Computed values

ZrVP (Pnma), (100) face, 6.6 Å film / PBEsol / specific surface energy 2.60 J/m^2
L12 Pd3Pt (Pm-3m) / SevenNet-0 (machine-learned potential) / bulk modulus B_0 172 GPa
half-Heusler ScNiSb, neutral v(Ni) center, 24-atom cell, from the pure elements / SevenNet-l3i5 (machine-learned potential) / formation enthalpy 1.19 eV
hafnium tetrachloride (P2/c) / MACE-MPA-0+D3(BJ) (machine-learned potential) / volume per atom 27.8 Å³ per atom; vs measured: volume = 27.35 Å³/atom (diffraction)
HfVS4 (C2/m) / HSE06 / maximum atom-resolved spin moment 1.004 Bohr magnetons
RuIrCo3 (I4mm), (110) surface, 5.5 Å film / r2SCAN / net magnetization 1.28 μB per atom
CoC2N2S2 (C2/m) / r2SCAN+rVV10 / maximum atom-resolved spin moment 1.983 Bohr magnetons; vs measured: ordered moment = 3.02 μB (for Co, 1.5 K, neutron powder diffraction)
WMoTe3S, sheet / PET-OMat-S (machine-learned potential) / enthalpy of formation -0.33 eV atom⁻¹
indium bismuthide (P6_3/mmc) / PBEsol / lattice parameter a 4.244 angstrom / unit-cell edge length c 7.702 angstrom / mass per unit volume 8.951 g/cc / mean NN distance 3.116 angstrom / smallest interatomic separation 3.116 angstrom
rocksalt lithium bromide (Fm-3m) / PBEsol / highest Γ-point phonon frequency of the simulation cell 204.7 1/cm
Mg2HfTiO6 (R3m) / PBE / average high-frequency dielectric constant 4.466
Mg3ZnO4 (R-3m), (11-20) face, 4.5 Å film / HSE06+D3(BJ)-ATM / conduction band minimum below the vacuum level 3.11 eV
MgScGaO4 (R3m) / PBEsol / enthalpy of formation -2.77 eV atom⁻¹
TaWSSe3 (P3m1), P(S) center, 1 in 4 / MACE-MPA-0 (machine-learned potential) (remark: doubtful: it includes the strain energy of another functional's geometry) / substitutional energy 1.62 eV
hexagonal Li3Sb (P63/mmc), (0001) surface, 4.2 Å film / RPBE+D3 / specific surface energy 0.58 J/m^2
Cd6S4TeSe (C222) / RPBE (remark: doubtful: it includes the strain energy of another functional's geometry) / enthalpy of formation -0.60 eV atom⁻¹
GeSiO4 (Cmmm), (100) face, 12.1 Å film / HSE06 / conduction band minimum below the vacuum level 4.62 eV
Ca4AsSbO (I4mm), (100) surface, 4.6 Å film / PBEsol / conduction band minimum below the vacuum level 1.71 eV
PtNiGe2 (Pmc2_1), (010) face, 6.1 Å film / PBEsol / calculated band gap 0.00 eV
magnesiochromite (magnesium chromite) / PBEsol (remark: not the ground state) / volume per atom 10.3 Å³ per atom; vs measured: volume = 10.33 Å³/atom (diffraction)
Mo2SSe3 (P3m1), In(Mo) center (next to 6 Se), under -0.75% of biaxial strain in the (0001) plane, 12.5% In / HSE06 / total spin magnetic moment of the cell 0.996 Bohr magnetons / maximum atom-resolved spin moment 0.119 Bohr magnetons
CuAlTe2 (I-42d), (110) surface, 4.2 Å film / PET-OMat-S (machine-learned potential) / specific surface energy 0.28 J/m^2
CuPt-ordered GaAlAs2 (R3m) / PBEsol / lattice parameter a 4.011 angstrom / unit-cell edge length c 19.65 angstrom
In2AlAs2Sb (Imm2), (100) face, 6.4 Å film / r2SCAN / specific surface energy 0.61 J/m^2